Simulation summary

CdAg₂GeTe₄ (I4̄, No. 82), temperature: 300
functional: PBEsol
remark: without scattering by electrons
phonon thermal conductivity κph in the best heat-conducting direction at 300 K (Boltzmann transport, PBEsol functional): 1.41 W/m-K
orientation-averaged κph at 300 K with all elements monoisotopic, from PBEsol Boltzmann transport: 1.40 W/m-K
phonon thermal conductivity in the a direction at 300 K from the BTE with PBEsol force constants: 1.39 W/m-K
BTE-calculated LTC parallel to the b axis at 300 K using the PBEsol functional: 1.39 W/m-K
PBEsol phonon thermal conductivity in the c direction at 300 K from the Boltzmann transport equation: 1.41 W/m-K

NdSCl (P2₁/c, No. 14)
functional: r2SCAN+rVV10
bulk modulus B: 49 GPa

wurtz-stannite CdLi₂GeS₄
functional: r2SCAN+rVV10
bulk modulus B: 45 GPa

(110)-oriented zincblende InP surface
functional: r2SCAN
surface formation energy: 0.72 J/m^2
experimental value: surface energy = 0.86 J/m² (single crystal, (110) face, indentation bend fracture)

ScLiGe₂O₆ pyroxene
functional: r2SCAN
bulk modulus B: 90 GPa
experimental value: ScLiGe2O6 (P21/c): bulk modulus = 85.6 GPa (single crystal, single-crystal X-ray diffraction in a diamond-anvil cell)

Pr₃O₄Br (Cmcm, No. 63)
functional: r2SCAN+rVV10
bulk modulus B: 99 GPa

Ta₂NaRbO₆ (P4/mmm, No. 123)
functional: r2SCAN
net magnetization: 0.00 Bohr magnetons per atom

(101̄0)-oriented GaTmO₃ surface (P6₃cm, No. 185)
functional: r2SCAN
surface formation energy: 1.25 J/m^2

Li₄Ni₃FeP₄O₁₆ (Pm, No. 6)
functional: r2SCAN+U
density: 3.81 g cm⁻³
energy above the lowest-energy combination of other phases: 2 meV atom⁻¹

PtNiGe₂ (P2₁/m, No. 11)
functional: Eliashberg theory (on r2SCAN's linear response, with PBEsol's spin-orbit correction)
γ (r2SCAN, with SOC correction if any): 4.68 mJ/(mol K²)
anisotropic Migdal–Eliashberg critical temperature Tc (r²SCAN, SOC-corrected where applicable): 0.1 K
electron-phonon coupling constant λ: 0.37
superconducting critical temperature Tc from the isotropic Eliashberg equations: 0.1 K
clean-limit London penetration depth: 51 nm
clean-limit coherence length (r2SCAN, with any SOC correction): 4991 nm

BeMgGe₂As₄ (I4̄, No. 82)
functional: strained cells' levels (r2SCAN, without spin-orbit coupling)
hole deformation potential Ξh: 2.2 eV

Pd4Cu3Al2 (I4/mmm), (116) surface
functional: PBEsol
workfunction: 4.61 eV